First-principles data

Li1 Lu1 S2 (space group R-3m), As on the S site, 1 of 14 replaced by r2SCAN+D4 → substitution energy 3.58 eV
Cl6 Cs2 Zr1 (space group Fm-3m), neutral Zr-site vacancy, cell size N_atoms = 36 by DD-PBE0 → theoretical widest gap near the Fermi level 4.141 eV, theoretical gap between filled and empty levels 4.141 eV, net spin moment of the cell 2 μB, largest spin moment on one atom 0.396 μB; vs experiment: Cl6 Cs2 Zr1 (Fm-3m): optical gap 4.77 eV (nanostructure, UV-visible absorption onset)
Pd1 Pt1 Te4 (space group C2/m) by MACE-MPA-0 (machine-learned potential) → lowest optical phonon at the zone centre (negative if imaginary) 31.01 cm⁻¹
Sc3InN4 (space group Pmmn), (010) surface, 11.3 Å film by HSE12 → electron affinity 2.36 eV
TbAgTe2 (space group P-421m), (100) surface, 6.9 Å film by DFT-PBEsol (remark: not the ground state) → ionization energy 5.27 eV
Bi2 Cs2 Hg1 Rb2 (11-20) surface (space group R-3m), 12.7-Å-thick slab by DFT-HSE06 → surface energy 0.18 J/m²
As2 Au1 Cu1 K4 (space group C2/m), neutral K-site vacancy, 32-atom cell, chemical potentials of the pure elements by rev-vdW-DF2 (remark: doubtful: it includes the strain energy of another functional's geometry) → formation energy 1.41 eV
Te1 Ti1 (space group P4/nmm), 2D slab, 2-layer slab by DFT (LDA) → work function 4.01 eV
Ta2AlC MAX phase (space group P63/mmc), (10-10) surface, 10.6 Å film by PET-OMat-S (machine-learned potential) → surface energy 2.84 J/m²
Cu1 Pt2, (0001) surface slab, ca. 13 Å thick, outermost platinum exchanged for palladium by DFT-HSE06 → work function 5.23 eV
Ir1 Ti1 (010) surface (space group Cmcm), 8.2-Å-thick slab by r2SCAN+SOC (remark: doubtful: the cells may differ in a second way, such as a distortion that only some of them made, so their differences needn't come from the stated change) → density of states within about 0.4 eV of the Fermi level 0.906 states/eV per atom
SnS (space group P212121), (010) surface, 14.8 Å film by DFT-HSE06 → electron affinity 3.71 eV; vs experiment: SnS (Pnma): electron affinity 3.65 eV (single crystal, 300 K, XPS and IPES)
Al7 Cd6 Ga1 Pt2 Sr4 (space group I-42m) by DFT-PBEsol → energy of mixing from Sr2PtCd3Ga4 and Sr2PtCd3Al4 in the P-4m2 structure -1.276 meV/atom
Hf2 N3 Sr1 (space group C2/m), P on the N site (4-fold site), 1 of 15 replaced by DFT-r2SCAN → lattice constant a 5.780 Å, lattice constant b 11.16 Å, lattice constant c 3.621 Å, mean distance from the doped site to its 4 nearest neighbours 2.438 Å, change in volume per atom 3.801 %
Cs2SeS2 (space group Cmc21), As substituting for S, 1 in 12 by DFT-r2SCAN → theoretical widest gap near the Fermi level 0.937 eV, theoretical gap between filled and empty levels 0.937 eV
Al1 As6 Ga4 In1 (space group Pm), neutral In-site vacancy, 48-atom cell, chemical potentials of the pure elements by DFT-PBEsol → formation energy 2.74 eV
Mg5 Pt2 (space group C2/c) by mTASK → density of states within about 0.4 eV of the Fermi level 0.321 states/eV per atom
Cr1 N1 Si1 Ti1 (space group R3m) by DFT-PBEsol → theoretical band gap 0.00 eV
Ge1 Pt4 Si3 Zr4 (space group Pm) by DFT-r2SCAN → energy of mixing from ZrPtSi and ZrPtGe in the Pnma structure -2.788 meV/atom
Ba4 O3 (space group P-43m) by DFT-r2SCAN → bulk modulus 34 GPa
CoB (space group Pnma) by DFT-PBEsol → elastic Debye temperature 780.1 K; vs experiment: Debye temperature 696 K (calorimetric, low-temperature specific heat)
Ba3 O8 Sr1 (space group Immm) by PBEsol+D3 → electron effective mass 0.58 electron masses
Sr2CaI6 (space group C2/m), sheet, 1 layer by HSE06+D3 → cleavage energy 0.10 J/m²
Ge3 Sr5 (space group I4/mcm), As on the Ge site (9-fold site), 1 of 12 replaced by rev-vdW-DF2 → density of states within about 0.4 eV of the Fermi level 0.431 states/eV per atom